DFT results

Measurements on unstrained Sr3V2O8 (R-3m) find a band gap of 3.45 eV (powder, 295 K, UV-visible diffuse reflectance). HSE06 predicts that palmierite-type Sr3V2O8 (uniaxial [0001] strain of +1.2%) has a calculated smallest direct gap of 5.415 eV.
r2SCAN+D4 predicts that K3SI (R3) has a lowest optical phonon frequency at Γ (imaginary shown as negative) of 34.06 cm⁻¹, a mean high-frequency relative permittivity of 2.708 and a directionally averaged long-wavelength refractive index of 1.645.
PET-OMat-S+D3(BJ) (machine-learned potential) gives trigonal Cd2HgSeTe2 (P3m1) (remark: without LO-TO splitting) a highest optical phonon frequency at Γ of 166 cm⁻¹.
rSCAN predicts that Al (Fm-3m) (remark: doubtful) has a ⟨v_F⟩ of 14.83 10⁵ m/s.
PBEsol gives a sheet of InBr a m_h* (harmonic average over directions) of 0.480 m_0.
In experiments on Li3P (hexagonal Na3As-type, P63/mmc), the bulk modulus is 30 GPa (powder, 300 K, XRD pressure-volume data). PW91 predicts that cubic Li3P (Fm-3m) has a bulk modulus B of 44 GPa.
PET-MAD-S 1.6 (machine-learned potential) gives Al3As2Sb (P3m1) (-0.75% uniaxial strain along [0001]) a V/N of 24.9 A^3/atom.
SevenNet-0 (machine-learned potential) predicts that tetragonal CsAg2In2As3 (P-4m2) ((001)-plane biaxial strain: -0.75%) (remark: without LO-TO splitting) has a highest optical phonon frequency at Γ of 167 cm⁻¹.
HSE06 gives rhombohedral MgGeHf2O6 (R3) a calculated smallest direct gap of 4.083 eV.
LDA gives rhombohedral BiSbSe3 (R3m) (remark: doubtful: it includes the strain energy of another functional's geometry) a formation energy of -0.34 eV/atom.
LDA gives trigonal Ge5C (P3m1) (remark: doubtful) an electronic DOS in a window of about ±0.2 eV centered on the Fermi energy of 0.078 states/eV per atom.
PBE gives K2NiF4-type Ba2ZrO4 a lowest optical phonon frequency at Γ (imaginary shown as negative) of 78.37 cm⁻¹ and a mean high-frequency relative permittivity of 4.486.
PBEsol predicts that hexagonal Cr2SbTe (P-6m2) ((0001)-plane biaxial strain: -1.2%) has an electronic DOS in a window of about ±0.2 eV centered on the Fermi energy of 0.590 states/eV per atom, a ⟨v_F⟩ of 4.057 10⁵ m/s, a near-E_F spin polarization of 28.85 %, a largest local magnetic moment (spin contribution) of 2.892 Bohr magnetons, an E_strain of 2.662 meV atom⁻¹ and a mean in-plane stress (negative in compression) of -1.808 GPa.
SevenNet-l3i5 (machine-learned potential) predicts that trigonal RhCo (P3m1) (remark: without LO-TO splitting) has a highest optical phonon frequency at Γ of 335 cm⁻¹.
r²SCAN predicts that SnGe2Si2 (R3m) (at 1 GPa) has a V/N of 23.6 A^3/atom.
CHGNet 0.3.0 (machine-learned potential) gives monoclinic MgCdCu4Si2Se8 (Pm) ((001)-plane biaxial strain: +2%) an E_strain of 1.931 meV atom⁻¹ and a mean in-plane stress (negative in compression) of 0.671 GPa.
LDA gives trigonal ordered MoSe1.5Te0.5 (P3m1) (+1% (0001) biaxial strain, out-of-plane dimension fixed) a m_e* of 0.56 m_0.
PET-OMat-S (machine-learned potential) predicts that Ti6GaPb (P-6m2) (+2% uniaxial strain along [11-20]) has an E_strain of 0.213 meV atom⁻¹ and a uniaxial stress (tension positive) of 0.275 GPa.
PBE gives cubic ErAs (F-43m) a magnetization M of 1.50 μ_B/atom.
PBE+U predicts that monoclinic AgCuCo2F6 (P21/m) has a formation energy of -1.85 eV/atom.
In the lab, Li4SiO4 (P21/m) shows a formation enthalpy of -552.5 kcal/mol (298 K). PBEsol predicts that triclinic Li4SiO4 (P-1) has a formation energy of -2.45 eV/atom.
PBE gives δ-MoN (P63mc) (+2.4% biaxial strain in the (0001) plane) an out-of-plane strain normal to (0001) of -1.410 %.
AM05 predicts that rhombohedral Li2SnMoO6 (R3) has a calculated smallest direct gap of 2.106 eV.
PET-OMat-S (machine-learned potential) gives tetragonal SrCaRu2O6 (I-42m) (uniaxial [110] strain of -3%) an E_strain of 8.733 meV atom⁻¹ and a uniaxial stress (tension positive) of -7.676 GPa.
GFN1-xTB (tight binding) gives monoclinic ordered Ga0.875Al0.125As (Cm) ((100)-plane biaxial strain: -1%) a V/N of 23.4 A^3/atom.
PBE0 gives trigonal Ba3SnNb2O9 (P-3m1) a calculated smallest direct gap of 2.700 eV.
PBEsol predicts that monoclinic Al2GaP3 (Cc) has a ΔE relative to the Imm2 configuration of -0.041 meV atom⁻¹.
PBEsol predicts that chalcopyrite AgInSe2 (I-42d) (pressurized to 3 GPa) has a volumetric strain of -4.759 %.
Tersoff (force field) predicts that C2Si (P3m1) has a V/N of 9.1 A^3/atom.
PET-OMAD-S (machine-learned potential) predicts that tetragonal Rb2MgZnF6 (P4/mmm) ((001)-plane biaxial strain: +1.5%) has a V/N of 13.9 A^3/atom.
PET-OMAD-S (machine-learned potential) predicts that tetragonal ordered TlCl0.5Br0.5 (P4/mmm) has a ΔE relative to the R-3m configuration of 6.272 meV atom⁻¹.
As measured, CdS (F-43m) has a volume of 24.81 Å³/atom (diffraction). PBE gives hawleyite (CdS) a V/N of 25.9 A^3/atom.